Simulation summary

compound, symmetry, functional, remark, result, measured
LiLa2MnO6, P-1, r2SCAN, the magnetic order is undecided, maximum local magnetic moment 1.96 Bohr magnetons; μ_0M 0.21 T; energy of the lowest non-ferromagnetic order relative to the ferromagnetic state 0.0 meV per magnetic atom, -
AgCoCl4, P2/m, r2SCAN+U, -, calculated density 3.59 g/cc; formation energy ΔE_cp relative to the most competing phases 33 meV per atom, -
KTlO, C2/m, rev-vdW-DF2, -, formation energy -1.07 eV per atom, -
Ra2GdWO6, P-6m2, r2SCAN+U, -, formation energy -3.01 eV per atom, -
CoFe4AlO8, C2/m, r2SCAN+U, -, formation energy -1.90 eV per atom, -
NaClO4·H2O, C2/c, an optimally tuned hybrid, -, calculated electronic band gap 10.93 eV, -
CsNaZnO2, C2/c, HSE06, -, calculated electronic band gap 3.80 eV, -
CuVCl4, I-4, PBE, -, cell volume per atom 29.2 Å³ per atom, -
MgNiBi2, Cmcm, r2SCAN, -, calculated electronic band gap 0.00 eV, -
Cs6BiH2I, Imm2, r2SCAN+rVV10, -, cell volume per atom 41.7 Å³ per atom, -
CuGaI4, I-4, r2SCAN+rVV10, -, net magnetization 0.00 μ_B/atom, -
LaCrO4, P6_222, r2SCANh, -, E_g (r2SCANh) 1.26 eV; offset of the lowest direct bandgap above the fundamental bandgap with the r2SCANh hybrid functional 0.29 eV, -
LaCo, R-3m, r2SCAN, -, cell volume per atom 25.8 Å³ per atom, -
NiBr2, I4_1/amd, r2SCAN+rVV10, -, calculated smallest direct gap 1.54 eV, "NiBr2 (R-3m): band gap = 3.5 eV (single crystal, 100 K, photoconductivity)"
MoCr2C2N, R-3m, PBE, -, shear modulus 228 GPa; elastic modulus 558 GPa, -
Cs3CdI5, I4/mcm, HSE06, -, calculated smallest direct gap 3.93 eV, -